Simulation summary

Within DFT-PBE, HfO4Zr (Pmmn, orthorhombic) ((001) plane strained biaxially by -0.8%) is found to have a mean atomic volume of 11.2 Å³ per atom.

In experiments on SiO2 (P3221), the volume is 12.56 Å³/atom (diffraction). Within non-SCC DFTB (tight binding), SiO2 (Cmce) is found to have a mean atomic volume of 16.5 Å³ per atom.

Within PET-MAD-S 1.6 (machine-learned potential), PbSSeZn (P3m1, trigonal) is found to have a mean atomic volume of 28.3 Å³ per atom.

Br2ClCuNa2 (P3m1, trigonal) was studied in PET-OMAD-S (machine-learned potential), where its mean atomic volume equals 21.9 Å³ per atom.

Within PET-OMat-S (machine-learned potential), InGaAlP3 (P3m1) is found to have a mean atomic volume of 22.6 Å³ per atom.

Within MACE-MPA-0+D3(BJ) (machine-learned potential), Hf3O8Zr (Pmm2, orthorhombic) (4 GPa) is found to have a mean atomic volume of 10.9 Å³ per atom.

Within MACE-MPA-0+D3(BJ) (machine-learned potential), AlIn2N3 (P3m1, trigonal) is found to have a mean atomic volume of 13.9 Å³ per atom.

In experiments on NbO2 (I41/a), the volume is 11.72 Å³/atom (diffraction). NbO2 (C2/m, monoclinic) was studied in DFT-r2SCAN, where its mean atomic volume equals 13.5 Å³ per atom.